| Formula | Symmetry | Case | Theory | Remark | Result | measured |
|---|---|---|---|---|---|---|
| tetragonal Cs5CuO2Te | P4/mmm, #123 | at 1 GPa | TPSSh | - | theoretical smallest direct gap 1.823 eV | - |
| trigonal Sn2SiC | P3m1, #156 | +1% uniaxial strain along [0001] | DFT-HSE06 | - | density of states within about 0.2 eV of the Fermi level 0.091 states/eV per atom; energy relative to the unstrained cell 1.243 meV/atom; uniaxial stress, positive in tension 1.907 GPa | - |
| cubic LiLuPdSn | F-43m, #216 | - | MACE-MPA-0 (machine-learned potential) | - | shear modulus (Hill average) 44.62 GPa; Young's modulus (Hill average) 115.8 GPa; elastic constant C11 124.5 GPa; elastic constant C12 80.37 GPa; elastic constant C44 71.20 GPa; Poisson's ratio (Hill average) 0.297 | - |
| rhombohedral Ba4As2HBr | R-3m, #166 | - | DFT-PBEsol | - | volume 33.2 Å³ per atom | - |
| trigonal ReMoS3Te | P3m1, #156 | at 3 GPa | rVV10 | - | density of states within about 0.2 eV of the Fermi level 0.380 states/eV per atom | - |
| cubic MnIn4 | Im-3m, #229 | - | DFT-PBEsol | - | density of states within about 0.4 eV of the Fermi level 0.358 states/eV per atom; highest zone-centre vibration of the computed cell 262.9 cm⁻¹; largest spin moment on one atom 2.022 μB | - |
| LuAuOS | Cmme | on the lattice of LaAuOS | DFT-PBEsol | - | theoretical smallest direct gap 0.353 eV | - |
| Sc2CS | R3m | +1% biaxial strain in the (0001) plane | mBJ | - | theoretical smallest direct gap 1.284 eV | - |
| In6ZnGeN8 | P-42m | - | DFT-PBEsol | without LO-TO splitting | highest zone-center phonon frequency 654 cm⁻¹ | - |
| monoclinic Sc2InTe2S2 | C2/m, #12 | - | PET-OMat-S (machine-learned potential) | - | elastic Debye temperature 187.3 K | - |
| monoclinic CaMgIn2I6 | Pm, #6 | - | rVV10 | - | lowest optical phonon at the zone centre (negative if imaginary) 24.17 cm⁻¹ | - |
| cubic CaInF6 | Fm-3m, #225 | - | DFT (LDA) | - | bulk modulus 61 GPa | - |
| orthorhombic CoIrGe2 | Pmn21, #31 | - | DFT-r2SCAN | without LO-TO splitting | highest zone-center phonon frequency 285 cm⁻¹ | - |
| rhombohedral In4AlAs4Sb | R3m, #160 | - | B1WC | - | theoretical smallest direct gap 0.393 eV | - |
| rhombohedral In2Ga3AsBi4 | R3m, #160 | - | vdW-DF2 | - | volume 37.9 Å³ per atom | - |
| beta-mercury(II) sulfide | F-43m, #216 | - | PBEsol+D3 | - | volume 24.0 Å³ per atom | volume = 25.05 Å³/atom (diffraction) |